| Crystal | Symmetry | Case | measured | Functional | Remark | Result |
|---|---|---|---|---|---|---|
| α-quartz germanium dioxide | - | substitutional N on the O site (N_O), 5.56% N-doped | - | GGA-PBEsol | - | net spin moment of the cell 1 μB; largest spin moment on one atom 0.308 μB |
| (001) rock-salt cadmium oxide surface | - | thickness t = 21.2 Å | - | GGA-PBEsol | - | mean distance to the nearest neighbour 2.340 Å; distance between the film's outermost nuclei 18.77 Å; shortest distance between two atoms 2.328 Å |
| HgZnSSe | P3m1 | Ga substituting for Zn, 1 in 9 | - | GGA-PBEsol | - | lattice constant a 4.046 Å; lattice constant c 6.792 Å; mean distance from the doped site to its 4 nearest neighbours 2.453 Å; change in volume per atom 1.209 % |
| (112̄0) w-boron nitride surface | No. 186 | thickness t = 12.8 Å | - | GGA-PBE | - | mean distance to the nearest neighbour 1.527 Å; distance between the film's outermost nuclei 11.41 Å; shortest distance between two atoms 1.418 Å |
| (112̄0) MnFePtNi surface | No. 160 | thickness t = 4.0 Å | - | GGA-PBEsol | not the ground state | work function 4.59 eV |
| (001) epsilon-FeSi-type nickel monosilicide surface | - | thickness t = 4.5 Å | NiSi (Pnma): work function = 4.7 eV | r²SCAN | - | work function 4.82 eV |
| MnP-type cobalt monophosphide | - | - | formation enthalpy = -146 kJ/mol, or -0.757 eV/atom (298 K) | MS2 | doubtful: it includes the strain energy of another functional's geometry | energy of formation -0.52 eV per atom |
| m-gallium telluride | - | freestanding sheet, 2 monolayers | GaTe (C2/m): band gap = 1.67 eV (nanostructure, 4 layers, room-temperature photoluminescence peak) | PBE0@PBE | - | calculated smallest direct gap 2.484 eV |
| ZrSeTe | No. 156 | freestanding sheet, 1-layer | - | r²SCAN | - | density of states within about 0.2 eV of the Fermi level 0.190 states/eV per atom |
| Cd₂In₃AlO₈ | No. 166 | - | - | optB88-vdW | doubtful | hole mass (harmonic mean over directions) 1.663 m_e |
| Mg₂H₂O₃ | No. 164 | freestanding sheet, 2 monolayers | - | LDA | doubtful | calculated band gap 3.85 eV |
| Sc₂Se₂Te | No. 160 | freestanding sheet, 2 monolayers | - | LDA | doubtful | ionization potential 5.73 eV |
| Mg₃ZnSi₄O₁₂ | No. 5 | - | - | GGA-PBEsol | - | energy of mixing from ZnSiO3 and MgSiO3 in the Ibam structure -2.199 meV/atom |
| ScTaO₄ (scandium tantalate) | No. 15 | (010) face, thickness t = 10.8 Å | - | GGA-PBE | - | mean distance to the nearest neighbour 1.934 Å; distance between the film's outermost nuclei 10.07 Å; shortest distance between two atoms 1.872 Å |
| MoN (molybdenum mononitride) | No. 194 | neutral O interstitial (Oᵢ), 32-site supercell | - | PBE+U | - | density of states within about 0.4 eV of the Fermi level 0.320 states/eV per atom |
| Ge₃CSi₁₆ | No. 1 | - | - | GGA-PBE | - | mean electron mass 0.29 electron masses |